With GGA-PBEsol, we obtain for BeO in #216 ((111) in-plane biaxial strain of +1.6%, no out-of-plane cell relaxation) a calculated Eg (direct) of 6.835 eV. Experiment gives unstrained BeO (P63mc) a band gap of 10.6 eV. Calculations on SnC7 in P-43m with HSE06@PBE yield a calculated Eg (direct) of 2.443 eV. With GW (G0W0@PBE), we obtain for InCu2GaO4 in #164 a calculated Eg (direct) of 2.241 eV. Calculations on Cs2SnI6 double perovskite (-2.25% [111] uniaxial strain) with TPSS yield a calculated Eg (direct) of 0.344 eV. Calculations on Al3PAs2 in #156 with HSE06@PBE yield a calculated Eg (direct) of 2.965 eV. With DFT-LDA, we obtain for β-Si3N4 (under biaxial strain of +3% in the (11-20) plane) a calculated Eg (direct) of 3.795 eV. Measurements on unstrained Si3N4 (cubic spinel, Fd-3m) find a band gap of 4.8 eV (powder, soft X-ray absorption and emission spectroscopy). Calculations on PbGa2O4 in Cc with PBE0@PBE yield a calculated Eg (direct) of 5.637 eV. Calculations on Ge3Si3N8 in #44 (uniaxially strained by -4.5% along [100], zero transverse strain) with optB86b-vdW yield a calculated Eg (direct) of 2.431 eV.